Computed values

Calculations on monoclinic ZnCdTaN3 (Cm) with r2SCAN yield an onset of strong absorption (10 per μm) of 3.304 eV, a reflectance at 589 nm of 21.71 %, a refractive index at 589 nm of 2.745, an extinction coefficient at 589 nm of 0.000, a refractive index at 193 nm of 2.329 and an extinction coefficient at 193 nm of 1.713. Calculations on rhombohedral Nb7Ni (R-3m) (+1% [11-20] uniaxial strain, lateral dimensions fixed) with HSE06 yield a calculated band gap of 0.00 eV. In the lab, Si (Fd-3m) shows a shear modulus of 66.2 GPa, a Young's modulus of 160 GPa (298 K), a C11 of 165.6 GPa (cubic, single crystal), a C12 of 63.9 GPa (diamond, 300 K), a C44 of 79.6 GPa (diamond, single crystal, pure) and a Poisson's ratio of 0.23 (substrate, approximate). Calculations on diamond cubic Si (Fd-3m) with GFN1-xTB (tight binding) yield a shear modulus (Hill average) of 47.01 GPa, a Young's modulus (Hill average) of 118.9 GPa, an elastic constant C11 of 129.3 GPa, an elastic constant C12 of 61.37 GPa, an elastic constant C44 of 58.43 GPa and a Poisson's ratio (Hill average) of 0.264. With MACE-MPA-0 (machine-learned potential), we obtain for MoIrCo5Al (Amm2) (-1.5% biaxial strain in the (100) plane) an energy relative to the unstrained cell of 7.215 meV/atom and a mean in-plane stress, positive in tension of -6.641 GPa. With PBEsol, we obtain for hexagonal Pd2NCl (P-6m2) (constrained to the Cu2NCl lattice) a density of states within about 0.4 eV of the Fermi level of 0.794 states/eV per atom. Calculations on InSeO3Cl (P21/m) with PBEsol yield a formation energy of -1.10 eV per atom. Calculations on cubic IrSb (F-43m) with HSE06 (remark: doubtful: it includes the strain energy of another functional's geometry) yield an energy relative to the P63/mmc structure of 534.6 meV/atom. Calculations on triclinic C26H17F2NO4 (P-1) (under an applied pressure of 6 GPa) with rVV10 yield a lowest optical phonon at the zone centre (negative if imaginary) of 43.27 cm⁻¹. Calculations on monoclinic NiNb2S4Se2 (C2/m) with PBEsol+DMFT yield a largest lasting moment of a d shell in the paramagnet of 0.032 μB, a largest instantaneous moment of a d shell of 1.655 μB and a mass enhancement of the quasiparticles of 1.089. With SevenNet-0 (machine-learned potential), we obtain for La2OSeF2 (R-3m) a formation energy of -3.45 eV per atom. With PBEsol, we obtain for hexagonal InNbCN (P-6m2) a volume of 11.9 Å³ per atom. With rVV10, we obtain for Sb3S4 (R-3m) (remark: doubtful: the cell is unstable against strain in DFT) an elastic constant C11 of 48.06 GPa, an elastic constant C12 of 71.95 GPa, an elastic constant C13 of 27.43 GPa, an elastic constant C33 of 37.82 GPa and an elastic constant C44 of 13.60 GPa. With r2SCAN, we obtain for tetragonal CoPt2 (I41/amd) (spin-unpolarized) (remark: doubtful: two programs disagree under PBEsol) an energy relative to the ferromagnetic start of 869.0 meV per Co atom. As measured, CdO (Fm-3m) has a volume of 12.95 Å³/atom (diffraction). With HSE06, we obtain for zinc-blende CdO a volume of 16.5 Å³ per atom. Experimentally, Ca2CuO3 (Immm) has a = 3.259, b = 3.779, c = 12.239 Å (diffraction, on the paper's own axes). Experimentally, Ca2CuO3 (Immm) at ambient pressure has a density of 4.21 g/cm³ (single crystal, X-ray density). With r2SCAN, we obtain for orthorhombic Ca2CuO3 (Immm) (under an applied pressure of 5 GPa) a lattice constant a of 3.184 Å, a lattice constant b of 3.747 Å, a lattice constant c of 12.00 Å, a density of 4.449 g/cm³, a mean distance to the nearest neighbour of 2.027 Å and a shortest distance from Ca to its first shell of neighbours of 2.281 Å. With r2SCAN+rVV10, we obtain for orthorhombic Ti2SnMoS8 (Pmm2) (constrained to the Ti2VMoS8 lattice) a reflectance at 589 nm of 32.95 %, a refractive index at 589 nm of 2.993, a refractive index at 193 nm of 1.918 and an extinction coefficient at 193 nm of 1.886.